How well do first-principles methods describe BaVO2(SeO3)F (Pbca)?

### Volume
| source | value | notes |
|---|---|---|
| r²SCAN | 15.52 Å³/atom | calculated |
| experiment | 15.45 Å³/atom | 293 K, diffraction |